Calculated properties

Ta$_2$O$_5$ in #12, +2.4% axial strain along [100] at fixed cross-section by mTASK -> calculated smallest direct gap 4.435 eV; vs measured: unstrained Ta2O5 (Amm2): band gap = 4.0 eV (powder, diffuse reflectance)